compound & symmetry & system & functional & remark & result & measured \\
\hline
CoBr2 & P-3m1 & - & PBEsol & - & bulk modulus K 15 GPa & bulk modulus 24.9 GPa \\
spinel MnCr2S4 & - & - & HSEsol & - & calculated lowest direct bandgap 2.49 eV & - \\
α-ZrPt & - & - & r²SCANh & - & cell volume per atom 19.0 Å³ per atom & ZrPt (Pm-3m): volume 18.13 Å³/atom (diffraction) \\
covellite CuS & P63/mmc & - & LAK & - & formation enthalpy -0.34 eV atom⁻¹ & formation enthalpy -54 kJ/mol (298 K) \\
B2 LaAg & - & - & vdW-DF-cx & - & cell parameter a 3.757 Å & a = 3.815 Å (295 K) \\
cubic Hf3N4 & - & - & PBEsol & - & elastic tensor component C33 460 GPa; elastic tensor component C44 142 GPa; elastic tensor component C66 142 GPa & - \\
orthorhombic Cr7C3 & - & - & vdW-DF3-opt2 & - & formation enthalpy -0.16 eV atom⁻¹ & formation enthalpy -149.2 kJ/mol (298 K, adiabatic oxygen combustion calorimetry) \\
LiAlO2 & P41212 & - & MS2 & - & cell parameter a 5.153 Å; c 6.232 Å & a = 5.169, c = 6.267 Å (γ) \\
stibnite Sb2S3 & - & structure from r2SCAN with the rVV10 vdW correction & G0W0@r²SCAN & - & calculated lowest direct bandgap 2.05 eV & smallest direct gap 1.72 eV (single crystal, optical absorption) \\
Tl3VS4 (thallium vanadium sulfide) & I-43m & - & BLYP & - & cell volume per atom 31.3 Å³ per atom & volume 26.41 Å³/atom (diffraction) \\
K3Cr2P3S12 & P21/c & structure from r2SCAN with the rVV10 vdW correction & HSE06 & - & calculated electronic band gap 3.09 eV & - \\
Sr2YNbO6 (strontium yttrium niobium oxide) & P21/c & - & r²SCAN+rVV10 & - & E_coh 6.66 eV atom⁻¹ & - \\
Cs-I & - & - & HSEsol & from a calculation that gave no moduli & elastic tensor component C11 2.3 GPa; elastic tensor component C12 1.9 GPa; elastic tensor component C13 1.9 GPa; elastic tensor component C33 2.3 GPa; elastic tensor component C44 1.5 GPa; elastic tensor component C66 1.5 GPa & C11 2.47 GPa (bcc), C12 2.06 GPa (cubic, single crystal, 78 K), C44 1.48 GPa (bcc, single crystal, 78 K) \\
Zn4Si2O7(OH)2·H2O & Imm2 & - & optB88-vdW & - & cell volume per atom 11.7 Å³ per atom & volume 11.53 Å³/atom (diffraction) \\
β-SeCl4 & - & - & r²SCAN & - & E_coh 1.99 eV atom⁻¹ & - \\
BaEr2CuO5 (barium erbium copper oxide) & Pnma & - & r²SCAN+D4 & 4f moments left out & μ_spin(Cu) 0.63 μ_B & - \\